First-principles data

[r²SCAN+SOC] Ta3C2Si (space group P63/mmc): volume = 13 Å³/atom
[r²SCAN+SOC] BaGe2Sn3 (space group P6/mmm, #191): formation energy per atom = -0.1 eV atom⁻¹
[PBEsol] TaHf2C3 (space group P-3m1, #164): bulk modulus B_0 = 281 GPa
[HSE06] Ga2NP (space group Pmc21, #26): computed E_g = 1.1 eV
[MEAM (force field)] CoFe2Mn (space group I4/mmm, #139): modulus of rigidity (Hill average) = 60.02 GPa, VRH Young's modulus = 162.3 GPa, C11 = 214.5 GPa, C12 = 166.3 GPa, C13 = 159.3 GPa, C33 = 254.6 GPa
[PBEsol] NbYSe4 (space group C2/c, #15), -1% biaxial strain in the (010) plane: volume = 24 Å³/atom
[r²SCAN] rutile SnO2, +2.4% uniaxial strain along [100]: volume = 12 Å³/atom [experimental value: unstrained SnO2 (P42/mnm): volume = 11.91 Å³/atom (diffraction)]
[HSE06] Cu2CaSnSSe3 (space group Cm): computed E_g^dir = 1.601 eV
[SevenNet-0 (machine-learned potential)] SrZrPbO5 (space group P-1) (remark: without LO-TO splitting): ω_max(Γ) = 701 cm^-1
[BLYP+D3(BJ)] HgNa2Cs2P2 (space group R-3m, #166): conduction-band effective mass = 0.34 m_0
[r²SCAN] CdBaLi2Sb2 (space group C2/m, #12): volume = 26 Å³/atom
[PBEsol] AlNaS2 (space group R-3m, #166) (remark: doubtful: the cell is unstable against strain in DFT): C11 = 100.7 GPa, C12 = 28.72 GPa, C13 = 16.13 GPa, C33 = 176.2 GPa, C44 = -23.46 GPa
[r²SCAN] Rb3P (space group P63/mmc, #194): formation energy per atom = -0.3 eV atom⁻¹
[HSE06] NiZr2Hf (space group P4/mmm, #123), on the lattice of HfZr2Pd (remark: without LO-TO splitting): ω_max(Γ) = 167 cm^-1
[RPA@PBEsol] CoMnCrSi (space group F-43m, #216) (remark: doubtful: it includes the strain energy of another functional's geometry): formation energy per atom = -0.3 eV atom⁻¹
[r²SCAN] wurtzite MgSe (space group P63mc), +2% biaxial strain in the (0001) plane: lattice parameter a = 4.307 angstrom, unit-cell parameter c = 6.686 angstrom, density = 3.194 g/cc, mean nearest-neighbor separation = 2.587 angstrom, shortest Se–neighbor distance in the first coordination shell = 2.587 angstrom, longest Se–neighbour distance in the first coordination sphere = 2.599 angstrom [experimental value: unstrained MgSe (hexagonal, P63mc): a = 4.145, c = 6.723 Å; unstrained MgSe (rock salt, Fm-3m): density = 4.21 g/cm³]